Simulation summary

| Formula | Space group | Case | Functional | Average volume per atom [A^3/atom] | measured |
|---|---|---|---|---|---|
| AlCsSi | P4/nmm | - | DFT (r2SCAN) | 29 | - |
| AlO2Rb | I-42d | - | r2SCAN+rVV10 | 15 | AlO2Rb (Fd-3m): volume 15.47 Å³/atom (diffraction) |
| PbSe3Sr2 | P4/mmm | - | r2SCAN+rVV10 | 30 | - |
| SiTeZr | P4/nmm | - | optB86b-vdW | 22 | volume 21.66 Å³/atom (295 K, diffraction) |
| BrOY | P4/nmm | - | optB86b-vdW | 20 | - |
| K5P3Th | C2/m | - | r2SCAN+rVV10 | 35 | - |
| CuInO3SSr2 | P4/nmm | - | DFT (r2SCAN) | 16 | - |
| CuO6Y3 | C2/m | - | r2SCAN+rVV10 | 14 | - |
| Ca3N4OTi2 | Immm | spin polarisation off | r2SCAN+rVV10 | 14 | - |
| BeK4Sb2 | R-3m | - | r2SCAN+rVV10 | 40 | - |
| 1T-Se2Ta | - | - | vdW-DF3-opt2 | 22 | Se2Ta (P63/mmc): volume 21.67 Å³/atom (diffraction) |
| C8Cd3Si8 | P3m1 | - | DFT (r2SCAN) | 12 | - |
| AlNb2O14P3 | P1 | - | DFT (r2SCAN) | 16 | - |
| CaMg2TeBr4 | P-3m1 | - | r2SCAN+D3 | 29 | - |
| GaH4K | Pnma | - | DFT (r2SCAN) | 15 | volume 15.26 Å³/atom (diffraction) |
| TiZr5 | P-62m | - | DFT (r2SCAN) | 22 | - |
| Ag2AlSc | Fm-3m | - | DFT (r2SCAN) | 18 | volume 17.68 Å³/atom (diffraction) |
| NaCl-type TbTe | - | - | DFT (PBE) | 30 | volume 28.51 Å³/atom (diffraction) |
| Ir4Li2OsZn | P-6m2 | - | DFT (r2SCAN) | 14 | - |
| HLiPd2 | R-3m | - | DFT (r2SCAN) | 11 | - |
| Se3Ti | Cmcm | - | r2SCAN+rVV10 | 23 | - |
| Ba2O6PaY | Fm-3m | - | DFT (r2SCAN) | 17 | - |
| SnBr2 | Pnma | - | r2SCAN+rVV10 | 31 | - |
| SrPd2P2 | I4/mmm | - | DFT (r2SCAN) | 18 | volume 17.48 Å³/atom (diffraction) |